Calculated properties

With PET-OMAD-S (machine-learned potential), we obtain for Ti4CdSiC2 (P-6m2, hexagonal) a bulk modulus B of 132 GPa.
Calculations on SrCa6 (R-3) with DFT-PBEsol yield a crystallographic density Dx of 1.865 g/cm3, a mean nearest-neighbor separation of 3.741 Å, a unit-cell edge length a of 16.35 Å, a c lattice constant of 3.786 Å and an avg. NN distance at the Sr site (8 neighbors) of 3.833 Å.
Calculations on V2CrRh9 intermetallic (P4/mmm, tetragonal) with DFT-r2SCAN yield an aggregate shear-wave velocity VS of 3.805 km/s and an elastic Debye temperature θD of 528.1 K.
Calculations on Nb4ZrSTe9 (Cm) with rVV10 yield a mean atomic volume of 28.0 Å³/atom.
Calculations on MoMnRuZn intermetallic (F-43m, cubic) with rVV10 (remark: doubtful: it includes the strain energy of another functional's geometry) yield a formation energy of 0.09 eV atom⁻¹.
With AM05, we obtain for Rb2NaMnH6 (P-3m1) a min. optical phonon freq. at Γ (imag. as negative) of 62.15 1/cm.
With DFT-PBEsol, we obtain for ordered In0.75Ga0.25As (I4/mmm, tetragonal) a calculated band gap of 0.00 eV. Experiment gives In0.75Ga0.25As (alloy, F-43m) a band gap of 0.57 eV (13 K, photoluminescence).
With DFT-PBEsol, we obtain for YFeIn intermetallic (C2/m, monoclinic) a magnetization M of 0.15 Bohr magnetons per atom.
Calculations on MgCo4In3 intermetallic (P4/mmm, tetragonal) with rVV10 yield a formation energy of 0.13 eV atom⁻¹.
Calculations on titanium dioxide (TiO2) (P6_3/mmc, hexagonal) with DFT-HSE06 yield a calculated band gap of 5.00 eV. Experimentally, TiO2 (phase not stated) has a band gap of 3.2 eV (pure).
With DFT-HSE06, we obtain for cesium cadmium fluoride (Cs2CdF4) (I4/mmm, tetragonal) a formation energy of -2.62 eV atom⁻¹.
With DFT-PBEsol, we obtain for BaPtTeS6 (P312, trigonal) a Voigt–Reuss–Hill shear modulus of 15.42 GPa, a VRH Young's modulus of 41.83 GPa, a second-order elastic constant C11 of 83.22 GPa, a second-order elastic constant C12 of 50.56 GPa and a second-order elastic constant C13 of 33.57 GPa.
Calculations on sodium tantalate (NaTaO3) (Cmmm, orthorhombic) with DFT (LDA) yield an electron effective mass of 0.47 m₀.
With DFT-PBEsol, we obtain for Ir4Co4Si3Ge (Pm) a magnetization M of 0.13 Bohr magnetons per atom.
With DFT-PBEsol, we obtain for infinite-layer SrCuO2 an elastic Debye temperature θD of 487.1 K.
Calculations on Ag3POSe3 (Cm, monoclinic) with DFT-HSE06 yield a calculated band gap of 1.18 eV.
Calculations on titanium tin sulfide (TiSn2S6) (P-31m, trigonal) with r2SCAN+rVV10 yield a crystallographic density Dx of 3.987 g/cm3, a mean nearest-neighbor separation of 2.491 Å, a unit-cell edge length a of 6.246 Å, a c lattice constant of 5.888 Å and an avg. NN distance at the Ti site (6 neighbors) of 2.471 Å.
Calculations on lutetium sulfide (LuS2) (C2/m, monoclinic) with DFT-HSE06 yield a bulk modulus B of 79 GPa.
With DFT (LDA), we obtain for FePtNi2 intermetallic (P4/mmm, tetragonal) (remark: doubtful: it includes the strain energy of another functional's geometry) a formation energy of -0.11 eV atom⁻¹.
Calculations on ordered Sn0.5Si0.5O2 (F-43m, cubic) with DFT-PBEsol yield a calculated Eg (direct) of 2.966 eV.
With r2SCAN-L, we obtain for zirconium platinum germanide (ZrPtGe2) (P4/nmm, tetragonal) (8 GPa) a calculated band gap of 0.00 eV.
With DFT-r2SCAN, we obtain for Cr3Ir (Pm-3n) (+1.5% biaxial strain in the (001) plane) an average DOS within approximately ±0.2 eV of the Fermi level of 1.472 states/eV per atom and a strain energy of 8.419 meV atom⁻¹.
Calculations on C6H4BCl3N2Se (C2/m, monoclinic) with HSE06+D3(BJ) yield an electron effective mass of 2.55 m₀.
With DFT-PBEsol, we obtain for plutonium ruthenium boride (PuRuB4) (Cmmm, orthorhombic) (uniaxial strain ∥ [010]: +3%, transverse dimensions constant) (remark: not the ground state) a magnetization M of 0.76 Bohr magnetons per atom.
Calculations on DyNb2Al4 intermetallic (I4/mmm, tetragonal) with DFT-PBEsol yield a magnetization M of 0.70 Bohr magnetons per atom.
With DFT-PBEsol, we obtain for Zr2TiPd2Ni2As4 (Pm, monoclinic) a min. optical phonon freq. at Γ (imag. as negative) of 94.27 1/cm, a reflectance at 589 nm of 52.45 %, a refractive index at 589 nm of 3.432, an imaginary part of the refractive index at 589 nm of 3.037, a refractive index at 193 nm of 1.852 and an imaginary part of the refractive index at 193 nm of 2.149.
Calculations on C6H2Br2N2O (P212121) (at 2 GPa) with HSE06+D3(BJ) yield a calculated band gap of 2.60 eV.
With rev-vdW-DF2, we obtain for oxygen difluoride (OF2) (Pnma, orthorhombic) (2 GPa) a mean atomic volume of 12.1 Å³/atom.
With DFT-HSE06, we obtain for Cd3Se2Te (P3m1, trigonal) an electron effective mass of 0.10 m₀.
Calculations on C10H4F2O2Te (Pnma, orthorhombic) with rVV10 yield a harmonic mean of the directional hole effective masses of 3.492 m₀.
With SevenNet-0 (machine-learned potential), we obtain for cadmium bismuth oxide (Cd4Bi2O) (I4/mmm, tetragonal) (remark: doubtful: it relaxed to a cell whose proportions differ from the given one's by over 8%) a formation energy of -0.16 eV atom⁻¹.
Calculations on Ni5Co2Ag4 intermetallic (Cm, monoclinic) with MACE-MPA-0 (machine-learned potential) yield a bulk modulus B of 130 GPa.